DFT results

- BaAg2ZnSi (Imm2): HSE energy of formation -0.14 eV per atom
- F6MgV (#12), +2% biaxial strain in the (100) plane: HISS largest spin moment on one atom 0.833 μB
- Hg5Pb3S7Se (#156): r²SCAN (remark: doubtful: the gap is so narrow that the bands may be inverted) mean electron mass 0.08 electron masses
- NbO4Pb2 (#139): MACE-MPA-0 (machine-learned potential) elastic constant C11 201.2 GPa, elastic constant C12 52.20 GPa, elastic constant C13 65.97 GPa, elastic constant C33 127.8 GPa, elastic constant C44 -243.1 GPa
- CuF4Ge (#15): HSE hole mass (harmonic mean over directions) 2.749 m_e, largest spin moment on one atom 0.824 μB
- Nb2Cu (P63/mmc): DFT-LDA density of states within about 0.2 eV of the Fermi level 0.872 states/eV per atom
- MoO3Sr (#74), -0.8% biaxial strain in the (001) plane: GGA-PBEsol density of states within about 0.4 eV of the Fermi level 0.367 states/eV per atom, energy relative to the unstrained cell 1.408 meV/atom, mean in-plane stress, positive in tension -2.280 GPa
- MoSi8W3 (#65): r²SCAN energy of formation -0.34 eV per atom
- alpha-As2Te3 (#12), -2.4% biaxial strain in the (100) plane, other dimensions held: r2SCAN-L computed band gap 0.36 eV [experiment: unstrained As2Te3 (C2/m): band gap = 1.0 eV (298 K)]
- AlGa3AsSb3 (P3m1), +1% biaxial strain in the (0001) plane: r²SCAN lattice constant a 4.297 Å, lattice constant c 13.99 Å, density 5.019 g/cm³, mean distance to the nearest neighbour 2.596 Å, shortest distance from Sb to its first shell of neighbours 2.643 Å, longest distance from Sb to its first shell of neighbours 2.681 Å
- HgN3 (#14): PET-OMat-S+D3(BJ) (machine-learned potential) volume 17.0 Å³ per atom
- Ca2LaO6Ta (#148): SOGGA computed smallest direct gap 4.018 eV
- C2H10N2O5 (P21212), +2.4% biaxial strain in the (100) plane: HSE06+D3 computed smallest direct gap 5.146 eV, energy relative to the unstrained cell 1.266 meV/atom, mean in-plane stress, positive in tension 1.424 GPa
- Pb4Se5Sn2Te (#156): PET-OMAD-S (machine-learned potential) (remark: without LO-TO splitting) top optical phonon 151 cm⁻¹
- CrO6Sn2 (#136), -0.8% uniaxial strain along [110]: MACE-MPA-0 (machine-learned potential) energy relative to the unstrained cell 0.533 meV/atom, uniaxial stress, positive in tension -2.031 GPa
- BiIn2LuTe4 (#10): GGA-PBEsol computed band gap 0.00 eV
- RuInO4 (P21/c): vdW-DF-cx density of states within about 0.4 eV of the Fermi level 0.638 states/eV per atom, spin polarisation near the Fermi level -3.97 %, largest spin moment on one atom 0.631 μB
- Al3CoNi3Pt (#99): MACE-MPA-0 (machine-learned potential) volume 12.2 Å³ per atom
- Cd4PbTe5 (#166), at 4.5 GPa: HSE computed band gap 0.00 eV
- Al5Sr2Zn3 (#115): PET-OMAD-S (machine-learned potential) shear modulus (Hill average) 32.38 GPa, Young's modulus (Hill average) 80.87 GPa, elastic constant C11 88.16 GPa, elastic constant C12 29.68 GPa, elastic constant C13 39.74 GPa, elastic constant C33 89.15 GPa
- PtFe (R-3m): GGA-PBEsol density of states within about 0.2 eV of the Fermi level 0.765 states/eV per atom, mean Fermi velocity 4.457 10⁵ m/s, spin polarisation near the Fermi level -48.94 %, largest spin moment on one atom 2.828 μB [experiment: PtFe (P4/mmm): ordered moment = 2.8 μB (for Fe)]
- Ga2NP (#26): GAM transverse speed of sound in a polycrystal 3.796 km/s, elastic Debye temperature 494.5 K
- Ti5V2 (#139): r²SCAN volume 16.2 Å³ per atom
- Bi2CuNaO2S2 (#115): PBEsol+D3(BJ) mean electron mass 0.22 electron masses
- NiSTl (#12): r²SCAN (remark: doubtful: the average over energy may be far from the value at the Fermi level itself, and can even change the other way) density of states within about 0.2 eV of the Fermi level 0.358 states/eV per atom
- In5S9Sb (#157): SCAN+rVV10 computed band gap 0.96 eV
- CrCs2I6In (#225): PET-OMat-S (machine-learned potential) (remark: not the ground state) energy of formation -1.02 eV per atom
- BaLuP2O8 (P-3m1), at 2 GPa: HSE12s+SOC volume 15.2 Å³ per atom
- Re4Ta2W (#12): r²SCAN bulk modulus 320 GPa
- GaMgN3Si (#9), +1% biaxial strain in the (001) plane: mTASK computed smallest direct gap 5.157 eV
- Br6OsTl (#166), on the lattice of OsTlCl6: HSE computed band gap 0.98 eV
- CaGa4O7 (#15), +3% shear strain between [100] and [010]: GGA-PBEsol energy relative to the unstrained cell 0.778 meV/atom, shear stress 0.610 GPa